Simulation summary

cubic cadmium fluoride, (111) face, 12.5-Å-thick slab | r2SCAN | calculated bandgap 3.86 eV; vs experiment: bulk CdF2 (Fm-3m): optical gap = 8.0 eV (reflection spectroscopy)
NbTaSrBa3O9 (P3m1) | HSE06@PBE | calculated bandgap 5.04 eV